211 MAX phase V2AlC: theory against experiment

Debye temperature. Calculations give 748 K with DFT-PBE, 753 K with optB86b-vdW, 736 K with RPBE, 755 K with OFR2, 789 K with HSE06+D3, 786 K with PBE0, 764 K with hybrid DFT (HSE06), 766 K with revTPSS, 763 K with DFT (r2SCAN), 769 K with DFT-PBEsol, 758 K with SCAN, 740 K with revPBE, 781 K with DFT (LDA) and 768 K with r²SCANh. Experiment gives 658 K (211 MAX phase, calorimetric) and 696 K (polycrystal, from elastic constants, ultrasonic speeds of sound).

Formation energy. Calculations give -0.539 eV/atom with RPA@r²SCAN, -0.539 eV/atom with DFT-PBE, -0.58 eV/atom with DFT-PBEsol, -0.606 eV/atom with r²SCAN+D4, -0.529 eV/atom with MS2, -0.582 eV/atom with DFT (LDA), -0.618 eV/atom with hybrid DFT (HSE06), -0.544 eV/atom with optB88-vdW, -0.575 eV/atom with vdW-DF-cx, -0.531 eV/atom with PBE+D3, -0.583 eV/atom with SCAN, -0.537 eV/atom with BEEF-vdW, -0.59 eV/atom with DFT (r2SCAN) and -0.523 eV/atom with revPBE+D3. Experiment gives -188 kJ/mol, or -0.488 eV per atom (formation enthalpy, give or take 0.037, at 298 K, from a reaction's equilibrium temperature) and -188.3 kJ/mol, or -0.4879 eV/atom (formation enthalpy, 298 K, from measured equilibrium temperature).

Lattice thermal conductivity at 300 K. Calculations give 84 W/(m K) with DFT (r2SCAN). Experiment gives 19 W/(m K) (thermal conductivity, 298 K, lattice part).

Longitudinal speed of sound. Calculations give 8.47 km/s with DFT-PBE, 8.63 km/s with DFT-PBEsol, 8.45 km/s with rVV10, 8.64 km/s with SCAN, 8.11 km/s with BLYP, 8.58 km/s with vdW-DF-cx, 8.67 km/s with PBE+D3, 8.52 km/s with vdW-DF3-opt2, 8.71 km/s with r²SCAN+D4, 8.72 km/s with DFT (LDA), 8.52 km/s with optB86b-vdW, 8.73 km/s with LAK, 8.64 km/s with revTPSS and 8.66 km/s with DFT (r2SCAN). Experiment gives 7.989 km/s (polycrystal, ultrasonic speeds of sound).

Lattice constant c. Calculations give 13.18 Å with BLYP, 12.89 Å with DFT (LDA), 13.11 Å with r²SCAN-L, 13.12 Å with DFT (r2SCAN), 13.06 Å with vdW-DF-cx, 13 Å with r²SCAN0, 13.06 Å with vdW-DF3-opt2, 13.22 Å with LAK, 12.99 Å with hybrid DFT (HSE06), 12.92 Å with revPBE+D3, 13.01 Å with PBE0, 13.03 Å with DFT-PBEsol, 13.13 Å with DFT-PBE and 13.16 Å with rVV10. In the lab it is 13.13 Å (211 MAX, powder) and 13.14 Å (powder, XRD).

Poisson's ratio. Calculations give 0.196 with PBE+D3, 0.204 with LAK, 0.197 with revTPSS, 0.2 with DFT (r2SCAN), 0.196 with BLYP, 0.203 with r²SCAN+rVV10, 0.204 with PBE0, 0.197 with vdW-DF3-opt2, 0.197 with optB86b-vdW, 0.194 with DFT-PBEsol, 0.213 with hybrid DFT (HSE06), 0.197 with DFT (LDA), 0.193 with DFT-PBE and 0.2 with rVV10. In the lab it is 0.2 (211 MAX phase).

Density. Calculations give 4.97 g/cm³ with r²SCAN+rVV10, 4.95 g/cm³ with DFT (r2SCAN), 4.97 g/cm³ with MS2, 5.003 g/cm³ with DFT-PBEsol and 4.87 g/cm³ with DFT-PBE. Experiment gives 4.87 g/cm³ (MAX phase, single crystal, theoretical density from lattice constants) and 4.8 g/cm³ (211 MAX phase).

Thermal expansion at 300 K. Calculations give 6.9 10⁻⁶/K with r²SCAN, quasi-harmonic to first order and 7 10⁻⁶/K with DFT (r2SCAN). Experiment gives 9.4 10⁻⁶/K (polycrystal, 298 to 1473 K, dilatometry).

Young's modulus. Calculations give 276 GPa with vdW-DF2, 317 GPa with DFT-PBE, 338 GPa with r²SCAN+rVV10, 341 GPa with AM05, 366 GPa with HSE06+D3, 352 GPa with DFT (LDA), 356 GPa with HSEsol, 356 GPa with PBE0, 337 GPa with hybrid DFT (HSE06), 344 GPa with PBE+D3, 322 GPa with rev-vdW-DF2, 338 GPa with DFT-PBEsol, 333 GPa with DFT (r2SCAN) and 331 GPa with SCAN. In the lab it is 277 GPa (polycrystal, ultrasonic speeds of sound) and 235 GPa.